Calculated properties

MACE-MPA-0 (machine-learned potential) predicts that MgPtPdSn (space group Pmmm) has a cell volume per atom of 17.1 Å³ per atom. LDA gives PdPtRh$_8$ (space group #83) a cell volume per atom of 13.5 Å³ per atom. PET-OMat-S+D3(BJ) (machine-learned potential) gives Ag$_2$CO$_3$ (silver carbonate) (space group #11) (under biaxial strain of +0.75% in the (010) plane) a cell volume per atom of 12.7 Å³ per atom. When unstrained Ag2CO3 (P21/m) is measured, the volume is 12.57 Å³/atom (diffraction). r2SCAN predicts that FeNaS$_3$ (space group #148) (under biaxial strain of +2% in the (0001) plane) has a cell volume per atom of 19.5 Å³ per atom. PBEsol predicts that BaGe$_2$LaSi$_2$ (space group #164) has a cell volume per atom of 23.8 Å³ per atom. PBEsol gives AgBiS (space group Pnma) a cell volume per atom of 27.1 Å³ per atom. rVV10 predicts that CdPbSeTe (space group P3m1) has a cell volume per atom of 34.9 Å³ per atom. HSE06 gives LuS$_4$Ta (space group #15) a cell volume per atom of 21.0 Å³ per atom. vdW-DF3-opt1 predicts that Au$_4$Cs$_4$SSe$_2$Te (space group #44) has a cell volume per atom of 35.2 Å³ per atom. HSE06 predicts that CaHfNa$_2$Te$_4$ (space group #10) (at 2 GPa) has a cell volume per atom of 28.9 Å³ per atom. HSE06 predicts that L21 AlCo$_2$Fe (uniaxial [111] strain of +1.5%) has a cell volume per atom of 11.7 Å³ per atom. HISS gives CuGaSeTe (space group #9) a cell volume per atom of 24.4 Å³ per atom. PET-OMat-S (machine-learned potential) predicts that TiZnBi (space group I4/mmm) has a cell volume per atom of 21.1 Å³ per atom. r2SCAN predicts that Co4AsP3SeS3 (space group R3) has a cell volume per atom of 13.8 Å³ per atom. LDA gives Ba$_2$CaO$_6$Se (space group #225) a cell volume per atom of 13.2 Å³ per atom. SCAN+rVV10 gives matlockite-type bismuth oxychloride a cell volume per atom of 18.5 Å³ per atom. Experimentally, it has a volume of 18.59 Å³/atom (diffraction). LDA predicts that AsGa$_3$Sb$_2$ (space group #156) has a cell volume per atom of 25.9 Å³ per atom. r2SCAN gives Ti7MnGe4 (space group C2/m) a cell volume per atom of 15.5 Å³ per atom. SOGGA predicts that Bi$_2$CsF$_7$ (space group #65) (uniaxial [001] strain of +1.5%) has a cell volume per atom of 19.6 Å³ per atom. HSEsol predicts that ScNbO$_4$ (scandium niobate) (space group #36) (under biaxial strain of +2.4% in the (001) plane) has a cell volume per atom of 12.8 Å³ per atom. Tersoff (force field) predicts that ordered Si$_{0.5}$Ge$_{0.5}$ (space group #51) (under biaxial strain of +3% in the (010) plane) has a cell volume per atom of 22.2 Å³ per atom. PET-MAD-S 1.6 (machine-learned potential) gives BaF$_6$Fr$_2$Sr (space group #225) a cell volume per atom of 24.2 Å³ per atom. rMS-RPBEl predicts that Al$_2$B$_2$La (space group #164) has a cell volume per atom of 16.6 Å³ per atom. r2SCAN+rVV10 predicts that GaMo$_2$Ni (space group #216) has a cell volume per atom of 14.0 Å³ per atom.